| formula | space group | system | theory | remark | result | experiment |
|---|---|---|---|---|---|---|
| PbMgLi2 | Fm-3m | - | DFT (PBEsol) | doubtful | density of states N(E) averaged over approximately EF ± 0.4 eV 0.221 states/eV per atom | - |
| In2SeS | R3m | ultrathin sheet, 1 layer | DFT (PBE) | doubtful | ionization potential (IP) 6.30 eV | - |
| zircon-type LuPO4 | I4_1/amd | neutral missing oxygen atom (VO), 36-atom cell | DFT (PBEsol) | - | mean outward NN displacement Δr around the defect -0.169 Å; max. displacement of host atoms 0.177 Å | - |
| SnSi3C2Ge2 | P3m1 | - | DFT (PBE) | - | ΔEf 0.40 eV per atom | - |
| CdMgS2 (11-20) | R3m | 8.1 Å film | r2SCAN+D4 | - | CBM depth below vacuum 3.64 eV | - |
| wurtzite MgO | P63mc | - | DFT (PBE) | - | ε∞ (isotropic average) 2.982; polarization-averaged long-wavelength refractive index 1.727; Δn (ne − no) 0.027 | MgO (Fm-3m): refractive index = 1.73 (at 589 nm); MgO (NaCl type, Fm-3m): electronic permittivity = 2.95 (infrared reflectivity oscillator fit) |
| K3SbSe4 | R3c | substitutional chlorine on the selenium site (ClSe) (4-fold site), 1 in 16 | DFT (PBEsol) | - | cell spin magnetic moment 0.996 Bohr magnetons; maximum site-projected spin moment 0.139 Bohr magnetons | - |
| Al5GaPAs5 | P3m1 | - | DFT (PBE) | - | density of states N(E) averaged over approximately EF ± 0.4 eV 0.304 states/eV per atom | - |
| BAs | P-6m2 | ultrathin sheet, 2 layers | HSE06@PBE | doubtful: the k-mesh, or the interpolation on it, may be too coarse | calculated electronic band gap 0.96 eV | bulk BAs (zincblende, F-43m): band gap = 1.82 eV |
| Mo6C5 (110) | C2/m | 4.4 Å film | DFT (PBE) | - | surface formation energy 2.17 J/m^2 | - |
| SnIn3Au2 | R3m | substitutional cadmium on the tin site (CdSn), 1 in 4 | r2SCAN meta-GGA | - | density of states N(E) averaged over approximately EF ± 0.4 eV 0.332 states/eV per atom | - |
| MgSiO3 | C2/m | - | MACE-MPA-0 (machine-learned potential) | - | GH 57.37 GPa; modulus of elasticity (Hill average) 154.7 GPa; isotropic Poisson ratio (VRH) 0.348; longitudinal sound speed in the polycrystalline material 8.348 km s⁻¹; speed of sound (shear waves, polycrystal) 4.029 km s⁻¹; ΘD (elastic) 638.1 K | MgSiO3 (bridgmanite, Pnma): transverse speed of sound = 6.69 km/s; MgSiO3 (enstatite, Pbca): Debye temperature = 731 K (298 K, from elastic constants, from room-temperature elastic moduli); MgSiO3 (orthorhombic perovskite, Pnma): shear modulus = 184 GPa; MgSiO3 (orthorhombic): Poisson's ratio = 0.216 (single crystal, 298 K, Hill average from single-crystal elastic constants, Brillouin scattering); MgSiO3 (perovskite, Pnma): longitudinal speed of sound = 10.94 km/s (298 K); MgSiO3 (phase not stated): Young's modulus = 90 GPa (ceramic) |
| AlGaIn4Sb6 | Pm | neutral missing antimony atom (VSb) (next to 1 Al, 1 Ga and 2 In), 24-atom cell, from the pure elements | r2SCAN meta-GGA | - | ΔEf 2.80 eV | - |
| Sn4Pt (001) | Ccce | 9.6 Å film | PW91 | - | WF 4.38 eV | Sn4Pt (orthorhombic Sn4Pt, Ccce): work function = 4.7 eV (film, (010) face, photoemission secondary electron cut-off) |
| NiCoB2 (010) | Amm2 | 4.4 Å film | DFT-LDA | - | WF 5.02 eV | - |
| 2H-SnS2 | - | ultrathin sheet, 2 layers | PBE+D3 | - | CBM depth below vacuum 5.60 eV | SnS2 (P-3m1): electron affinity = 4.16 eV (single crystal, 300 K, slight surface contamination, possible band bending, XPS and IPES) |
| 2H-MoS2 | P6_3/mmc | substitutional iron on the molybdenum site (FeMo), 1 in 8 | PBE+D3(BJ) | - | cell spin magnetic moment 2 Bohr magnetons; maximum site-projected spin moment 1.776 Bohr magnetons | - |
| Zn2MgO3 | P3m1 | - | HSEsol | - | calculated largest energy gap near the Fermi level 2.850 eV; calculated occupied-unoccupied gap 2.850 eV | Zn2MgO3 (alloy, P63mc): band gap = 3.99 eV (film, optical transmission) |
| SnCdSeTe | R3m | - | DFT (PBEsol) | - | ΔEf -0.35 eV per atom | - |
| CrMn2O6 | Cmce | sheet, 1 layer | LDA+U | - | ionization potential (IP) 8.37 eV | - |
| TaGaC2 | R3m | - | DFT (PBE) | - | calculated electronic band gap 0.63 eV | - |
| Pd2LaSb2 (100) | P4/nmm | 7.1 Å film | DFT (PBE) | - | density of states N(E) averaged over approximately EF ± 0.2 eV 0.568 states/eV per atom | - |
| W2NiAl5 | P4/mmm | neutral W vacancy (next to 12 Al), 32-atom cell | DFT (PBEsol) | - | mean outward NN displacement Δr around the defect 0.047 Å; max. displacement of host atoms 0.473 Å | - |
| YScSi2O7 | C2 | - | SevenNet-l3i5+D3(BJ) (machine-learned potential) | - | atomic volume 12.3 Å³/atom | - |
| La2GeBr2 | R-3m | - | r2SCAN+D3(BJ) | - | lattice parameter a 4.404 Å; lattice constant c 29.84 Å; crystallographic density Dx 5.071 g/cm^3; mean nearest-neighbor separation 3.074 Å; mean interlayer distance 9.948 Å | - |
| Cu4AgZr | F-43m | neutral zirconium-on-copper antisite defect (ZrCu), 24-atom cell, from the pure elements | PET-OMat-S (machine-learned potential) | - | ΔEf 1.61 eV | - |
| SnPtSSe3 | P3m1 | neutral Sn-on-S antisite, 24-atom cell, from the pure elements | PBE+D3(BJ) | - | ΔEf 1.32 eV | - |
| Mo2W2S3Se5 | Pm | neutral missing selenium atom (VSe) (site 2 of 5), 24-atom cell, from the pure elements | PET-OMAD-S+D3(BJ) (machine-learned potential) | - | ΔEf 3.13 eV | - |
| MoTiS4 | P-6m2 | - | PBE+D3(BJ) | - | lattice parameter a 3.217 Å; lattice constant c 11.87 Å | - |
| Ga3InS4 | P3m1 | substitutional chlorine on the sulfur site (ClS) (site 2 of 4), 1 in 16 | PBE+D3(BJ) | doubtful: the moment doesn't fit the electron count, so bands are partly filled on this k-mesh | cell spin magnetic moment 0.556 Bohr magnetons; maximum site-projected spin moment 0.046 Bohr magnetons | - |
| NbTaC2 | C2/m | - | DFT (PBEsol) | - | lattice parameter a 9.942 Å; b-axis length 4.434 Å; lattice constant c 6.293 Å; crystallographic density Dx 11.28 g/cm^3; mean nearest-neighbor separation 2.209 Å; cell angle beta (conventional cell) 108.4 degrees | - |
| SnSSe | P-3m1 | - | DFT-LDA | - | calculated Eg (direct) 0.906 eV | - |